Computed values

Calculations on AlSb with DFT-PBEsol yield a polycrystalline shear modulus in the Voigt-Reuss-Hill approximation of 28.74 GPa, a Hill Young's modulus E_H of 73.21 GPa, an elastic stiffness c11 of 80.41 GPa, an elastic stiffness c12 of 40.56 GPa, an elastic stiffness c44 of 36.74 GPa and a longitudinal sound velocity v_l (polycrystalline) of 4.680 km s⁻¹. When AlSb (F-43m) is measured, the shear modulus is 33 GPa (polycrystal, 298 K), the Young's modulus is 79.4 GPa (zincblende, isotropic polycrystal average), the C11 is 87.69 GPa (single crystal, 298 K), the C12 is 44.2 GPa (ZnS type, single crystal, adiabatic), the C44 is 40.8 GPa and the longitudinal speed of sound is 4.85 km/s (298 K).